Computed values

Crystal; Space group; experiment; Method; Bulk elastic modulus [GPa]
cubic CsGeI3; Pm-3m; -; CHGNet 0.3.0 (machine-learned potential); 20
rhombohedral germanium selenide; -; GeSe (Pnma): bulk modulus = 37.9 GPa; DFT (LDA); 55
tetragonal NbAs (niobium arsenide); I41md; bulk modulus = 180 GPa (tetragonal, high-pressure XRD); DFT (LDA); 185
cubic Mo6SnAs; Pm-3; -; PET-OMAD-S (machine-learned potential); 230